First-principles data

Calculations on beta-SnSe with HSE06 yield a calculated band gap of 0.52 eV. In the lab, SnSe (Pnma) shows a band gap of 0.9 eV (approximate). Calculations on hexagonal (AsF$_5$)$_{15}$(PF$_5$) (P$\bar{6}$m2, hexagonal) with HSE06 yield a calculated band gap of 7.21 eV. With HSE06, we obtain for CaMg4O5 (C2/m) a calculated band gap of 6.08 eV. With HSE06, we obtain for orthorhombic LiOH·H$_2$O (C222$_1$, orthorhombic) a calculated band gap of 6.73 eV. With DD-RSH-CAM with spin-orbit coupling, we obtain for trigonal GaAl$_2$N$_3$ (P3m1, trigonal) a calculated band gap of 5.01 eV. In experiments on GaAl2N3 (alloy, P63mc), the band gap is 4.87 eV (film, optical transmittance and reflectance). Calculations on triclinic Pb$_7$PdCr$_8$O$_{32}$ (P1, triclinic) with G0W0 with spin-orbit coupling yield a calculated band gap of 3.08 eV. Calculations on trigonal GeSi$_4$Br$_2$ (P$\bar{3}$m1, trigonal) with HSE06 yield a calculated band gap of 1.14 eV. With DD-RSH-CAM with spin-orbit coupling, we obtain for CuAlTe2 (Pmc21) a calculated band gap of 1.83 eV. When CuAlTe2 (chalcopyrite, I-42d) is measured, the band gap is 2.06 eV (300 K). With HSE06, we obtain for tetragonal RaBa$_3$SrO(O$_2$)$_4$ (I4mm, tetragonal) a calculated band gap of 3.37 eV. With evGW0, we obtain for Mo3O2S4 (Cm) a calculated band gap of 1.64 eV. Calculations on orthorhombic CsNa$_2$Sb (Pmmn, orthorhombic) with HSE06+D3 yield a calculated band gap of 1.29 eV. With HSE06, we obtain for monoclinic In$_7$Ga$_5$S$_{18}$ (Cm, monoclinic) a calculated band gap of 2.65 eV. Calculations on orthorhombic GaIrV$_2$O$_8$ (Pnnm, orthorhombic) with r²SCAN+U yield a calculated band gap of 1.54 eV. Calculations on GaGePN4 (R3) with HSE06 yield a calculated band gap of 4.83 eV. Calculations on MgWN2 (R3m) with HSE06 yield a calculated band gap of 0.88 eV. With G0W0 with spin-orbit coupling, we obtain for rhombohedral CaCdTe$_2$ (R$\bar{3}$m, rhombohedral) a calculated band gap of 2.36 eV. Calculations on orthorhombic CaTi$_3$O$_7$ (Pnma, orthorhombic) with HSE06 yield a calculated band gap of 4.64 eV. Calculations on tetragonal In$_3$GaP$_4$ (P$\bar{4}$m2, tetragonal) with HSE06 yield a calculated band gap of 1.58 eV. Experimentally, In0.75Ga0.25P (P63mc) has a band gap of 1.6 eV (nanostructure, 10 K, photoluminescence assigned to band-to-band emission). Calculations on monoclinic KNa$_{11}$BiNb$_3$O$_{16}$ (Cm, monoclinic) with r²SCANh yield a calculated band gap of 3.69 eV. Calculations on orthorhombic KBaCu$_3$O$_6$ (Cmcm, orthorhombic) with r²SCAN+U yield a calculated band gap of 1.32 eV. Calculations on orthorhombic KNaGa$_2$O$_4$ (C222$_1$, orthorhombic) with HSE06 yield a calculated band gap of 4.56 eV. Calculations on CsZr3Se6 (P-31m) with r²SCAN yield a calculated band gap of 0.00 eV. With HSE06, we obtain for orthorhombic TiAs$_2$O$_5$ (Pbcn, orthorhombic) a calculated band gap of 2.53 eV. With HSE06, we obtain for trigonal GaGeSi$_4$Se (P$\bar{3}$m1, trigonal) a calculated band gap of 1.30 eV.